First-principles data

When Ni<sub>2</sub>CN (space group P4/mmm, no. 123) (constrained to the V<sub>2</sub>CN lattice) is calculated with r2SCAN meta-GGA, the magnetic moment per atom is 0.23 μB/atom. When TiWCN (space group R3m) is calculated with PET-MAD-S 1.6 (machine-learned potential), the cell volume per atom is 10.1 A^3/atom. When Pb<sub>2</sub>NbTiO<sub>6</sub> (lead niobium titanium oxide) (space group P4mm, no. 99) is calculated with MACE-MPA-0 (machine-learned potential), the C<sub>44</sub> is 17.98 GPa. When a sheet of NbWReS6 is calculated with DFT (PBEsol), the VBM depth below vacuum is 5.79 eV. In experiments on unstrained NiZn (P4/mmm), the volume is 12.19 Å³/atom (diffraction). When L10 NiZn (space group P4/mmm, no. 123) (+1% [110] uniaxial strain) is calculated with DFT (PBE), the cell volume per atom is 12.1 A^3/atom. When CdO (rock salt, Fm-3m) is measured, the smallest direct gap is 2.3 eV. We ran B3LYP on wurtzite cadmium oxide and found that its computed E<sub>g</sub>^dir is 1.443 eV. When Y<sub>2</sub>ZrO<sub>5</sub> (yttrium zirconium oxide) (space group Cmcm, no. 63) is calculated with B3LYP, the computed E<sub>g</sub>^dir is 6.305 eV. We ran DFT-LDA on KLaZr2O6 (space group Pmma) (remark: doubtful: it includes the strain energy of another functional's geometry) and found that its formation energy per atom is -3.57 eV per atom. When W<sub>3</sub>N<sub>8</sub> (tungsten nitride) (space group Cmmm, no. 65) ((100)-plane biaxial strain: -0.5%) is calculated with DFT (PBE), the average DOS within approximately ±0.4 eV of the Fermi level is 0.772 states/eV per atom, the total energy per atom referenced to zero strain is 0.990 meV per atom and the mean in-plane stress (negative in compression) is -2.424 GPa. We ran vdW-DF on rock-salt ZrN (space group Fm-3m) (+4.5% biaxial strain in the (110) plane, other dimensions held) and found that its lowest zone-center optical phonon frequency (negative if imaginary) is 344.5 cm^-1. We ran DFT (PBE) on Pb3ZrTi2O9 (space group Pm) (+1.6% biaxial strain in the (010) plane) and found that its cell volume per atom is 14.7 A^3/atom. We ran DFT (PBE) on BiSc<sub>3</sub>O<sub>6</sub> (bismuth scandium oxide) (space group R3, no. 146) and found that its cell volume per atom is 12.9 A^3/atom. When intermetallic IrCo<sub>2</sub>Ni (space group P2<sub>1</sub>/m, no. 11) is calculated with r2SCAN meta-GGA (remark: doubtful: it includes the strain energy of another functional's geometry), the formation energy per atom is 0.02 eV per atom. Measurements on unstrained CuAlO2 (R-3m) find an electronic permittivity of 3.6 (single crystal, along c, refractive index from interference fringes). When copper aluminum oxide (space group P6<sub>3</sub>/mmc, no. 194) (constrained to the CuGaO<sub>2</sub> lattice) is calculated with DFT (PBEsol), the lowest zone-center optical phonon frequency (negative if imaginary) is 83.74 cm^-1, the mean high-frequency relative permittivity is 5.435, the long-wavelength index of refraction (isotropic average) is 2.331 and the birefringence (n<sub>e</sub> − n<sub>o</sub>) is -0.274. We ran DFT-LDA on a two-dimensional structure of carbon (both in-plane lattice constants changed by +0.5%) and found that its work function is 4.68 eV. When TiNbSi<sub>2</sub> (titanium niobium silicide) (space group R-3m, no. 166) is calculated with DFT (PBEsol), the average DOS within approximately ±0.2 eV of the Fermi level is 0.593 states/eV per atom, the avg. Fermi velocity v<sub>F</sub> is 3.584 10⁵ m/s, the orientationally averaged unscreened plasma frequency is 3.714 eV, the in-plane Drude plasma frequency is 3.985 eV, the c-axis Drude plasma frequency is 3.103 eV and the mean ρ<sub>0</sub> × λ over crystal directions is 13.90 10⁻¹⁶ Ω m². We ran DFT (PBE) on a two-dimensional structure of platinum disulfide and found that its VBM depth below vacuum is 6.36 eV. Experiment gives BiFeO3 (R3c) at ambient pressure a volume of 12.48 Å³/atom (diffraction). We ran PET-OMat-S (machine-learned potential) on rhombohedral BiFeO3 (space group R3c) (at 1.5 GPa) and found that its cell volume per atom is 12.7 A^3/atom. When ordered WS<sub>1.25</sub>Se<sub>0.75</sub> (space group Cm, no. 8) (Cm ordering, 35% unlike pairs) is calculated with DFT (PBE), the computed energy gap is 0.86 eV. When ordered GaTe<sub>0.5</sub>Se<sub>0.5</sub> (space group P-6m2, no. 187) is calculated with PBEsol+D3(BJ), the cell volume per atom is 25.7 A^3/atom. When tetragonal lanthanum oxychloride (space group P4/nmm, no. 129) ((001)-plane biaxial strain: -3%) is calculated with DFT (PBEsol), the total energy per atom referenced to zero strain is 15.26 meV per atom and the mean in-plane stress (negative in compression) is -4.375 GPa. When Cu<sub>2</sub>Sc<sub>3</sub>GaO<sub>8</sub> (copper scandium gallium oxide) (space group R-3m, no. 166) ((11-20)-plane biaxial strain: +3%) is calculated with HSE06 hybrid DFT, the magnetic moment per atom is 0.14 μB/atom. We ran PET-OMat-S (machine-learned potential) on InNiO<sub>3</sub> (indium nickel oxide) (space group P4mm, no. 99) (remark: not the ground state) and found that its lowest zone-center optical phonon frequency (negative if imaginary) is -201.2 cm^-1. When Sr<sub>2</sub>ZrPbO<sub>6</sub> (strontium zirconium lead oxide) (space group P4mm, no. 99) is calculated with DFT (PBEsol), the computed energy gap is 0.92 eV. When iron palladium (space group R-3m, no. 166) is calculated with MEAM (force field), the cell volume per atom is 13.7 A^3/atom. We ran MACE-MPA-0 (machine-learned potential) on Ag<sub>3</sub>Zn<sub>3</sub>SnGe (silver zinc tin germanide) (space group Pm, no. 6) and found that its cell volume per atom is 18.2 A^3/atom. When ZrAgZnC<sub>2</sub> (zirconium silver zinc carbide) (space group I-4m2, no. 119) ((001)-plane biaxial strain: -0.8%) is calculated with DFT (PBEsol), the cell volume per atom is 18.4 A^3/atom. We ran GW (G0W0@PBE) on ordered Ge<sub>0.5</sub>Si<sub>0.5</sub>O<sub>2</sub> (space group Cmmm, no. 65) (+3% biaxial strain in (001), no Poisson relaxation) and found that its computed energy gap is 4.74 eV. In experiments on unstrained AuAl2 (Fm-3m), the volume is 18.00 Å³/atom (diffraction). When purple plague (AuAl<sub>2</sub>) (-0.5% [111] uniaxial strain) is calculated with PET-OMAD-S (machine-learned potential), the cell volume per atom is 18.0 A^3/atom. When TiMoS5 (space group Pm) (on the lattice of HfMoS5) is calculated with MS2 (remark: doubtful), the average DOS within approximately ±0.2 eV of the Fermi level is 0.349 states/eV per atom. We ran DFT-LDA on MnPtAs (manganese platinum arsenide) (space group F-43m, no. 216) (constrained to the MnPtSb lattice) and found that its magnetic moment per atom is 1.36 μB/atom. When CSi<sub>7</sub> (space group P-4m2, no. 115) is calculated with SevenNet-0 (machine-learned potential), the Hill shear modulus is 41.52 GPa, the polycrystalline Young's modulus (Hill) is 109.3 GPa, the C<sub>11</sub> is 138.0 GPa, the C<sub>12</sub> is 66.48 GPa, the C<sub>13</sub> is 83.05 GPa and the C<sub>33</sub> is 159.6 GPa.